DFT results

With PBE, we obtain for AuCuCd2Pb2 in F222 (uniaxial strain ∥ [001]: -3%) an a-axis lattice constant of 5.427 Å, a lattice constant b of 10.24 Å, a unit-cell parameter c of 9.913 Å, a density of 10.85 g/cc, a mean nearest-neighbour distance of 2.909 Å and a shortest Pb–X distance (X in the first shell) of 2.991 Å.
With PBE, we obtain for InGaSc2N4 in I-4 (at 10 GPa) a calculated direct band gap of 3.029 eV.
Calculations on In2GaSb3 in Imm2 with PBE yield a V/N of 34.2 Å^3/atom.
With SevenNet-l3i5 (machine-learned potential), we obtain for Ca4ZnO5 in R-3m an arithmetic mean of the Voigt and Reuss shear moduli of 40.12 GPa, a polycrystalline Young's modulus (Hill) of 107.4 GPa, a C11 of 173.6 GPa, a C12 of 95.97 GPa, a C13 of 64.59 GPa and a C33 of 198.7 GPa.
With PET-OMAD-S (machine-learned potential), we obtain for CaAl2Ge2 in P-3m1 (uniaxial strain ∥ [0001]: +1.6%) a V/N of 21.4 Å^3/atom. Experimentally, unstrained CaAl2Ge2 (P-3m1) has a volume of 21.68 Å³/atom (293 K, diffraction).
Calculations on NaCrSe2 in R-3m ((0001) biaxial strain, ε = +1%) with LDA yield a magnetic moment of 0.75 μB per atom. In the lab, unstrained NaCrSe2 (R-3m) shows a saturation moment per atom of 0.75 μB (single crystal, in a saturating field, 2 K, SQUID magnetometry).
With PBE, we obtain for a sheet of SnGeO4 (-0.8% uniaxial strain along a shortest lattice vector) an energy relative to the unstrained structure of 0.780 meV/atom and a 2D uniaxial stress σ (positive in tension) of -1.002 N/m.
Calculations on Al3B3N4As2 in Amm2 with PBE+D3(BJ) yield a density of 3.251 g/cc, a mean nearest-neighbour distance of 1.635 Å, an a-axis lattice constant of 6.349 Å, a lattice constant b of 3.122 Å, a unit-cell parameter c of 16.45 Å and an avg. NN distance at the As site (2 neighbors) of 1.931 Å.
Calculations on Ge7C in P3m1 ((0001) biaxial strain, ε = -0.8%) with GFN1-xTB (tight binding) yield a V/N of 21.3 Å^3/atom.
With HSE06, we obtain for HfSSe in P3m1 a calculated direct band gap of 2.404 eV.
With LDA, we obtain for PbSiCSn in Pmm2 (uniaxial strain ∥ [010]: -2%) a density of states N(E) averaged over approximately E_F ± 0.2 eV of 0.262 states/eV per atom and an average band velocity magnitude at E_F of 9.026 10⁵ m/s.
With SevenNet-0 (machine-learned potential), we obtain for ZrGe3O8 in Cmmm a V/N of 10.7 Å^3/atom.
Calculations on Pd3P2S8 in P-3m1 (uniaxial strain ∥ [1-100]: -3%) with GLLB-SC yield an electron band mass of 1.11 mₑ.
With rev-vdW-DF2, we obtain for MnP-type NiSi in Pnma (-1% biaxial strain in the (001) plane) a density of states N(E) averaged over approximately E_F ± 0.2 eV of 0.266 states/eV per atom.
Calculations on cubic ScN with PBEsol yield a ν_H of 0.191, a longitudinal wave velocity of the polycrystalline aggregate of 9.979 km/s, a speed of sound (shear waves, polycrystal) of 6.165 km/s and a Debye characteristic temperature from elastic data of 905.3 K. In experiments on ScN (Fm-3m), the Debye temperature is 721 K.
With PBEsol, we obtain for MgCdZnO3 in Cm (uniaxial strain ∥ [001]: +2%) a calculated energy gap of 0.78 eV.
Calculations on an isolated sheet of ZrSnS2Se2 (in-plane strain: -1.5%, biaxial) with RPBE (remark: doubtful) yield a work function of 5.70 eV.
Calculations on ordered Sn0.5Ge0.5Pb3 in P-42m ((001) biaxial strain, ε = -0.75%) with TPSS yield a density of states N(E) averaged over approximately E_F ± 0.2 eV of 0.244 states/eV per atom.
Calculations on SeBr4 in P212121 with PBE+D3(BJ) yield an electron band mass of 0.77 mₑ.
Calculations on ZrTaAlC in P63mc with PBE yield a V/N of 15.7 Å^3/atom.
With PBEsol, we obtain for SiWO5 in Pmma a density of 6.027 g/cc, a mean nearest-neighbour distance of 1.818 Å, an a-axis lattice constant of 5.424 Å, a lattice constant b of 3.667 Å, a unit-cell parameter c of 8.088 Å and an avg. NN distance at the Si site (6 neighbors) of 1.827 Å.
With r²SCAN+rVV10, we obtain for ordered TlCl0.5I0.5 in Amm2 a hole effective mass m_h* harmonically averaged over directions of 0.378 mₑ.
With PBEsol, we obtain for Li2BiNbO6 in Amm2 (uniaxial strain ∥ [010]: +1.5%) a V/N of 15.3 Å^3/atom.
Calculations on CrFeAs2 in Pmc21 with PBEsol yield a largest on-site spin moment of 1.233 μ_B.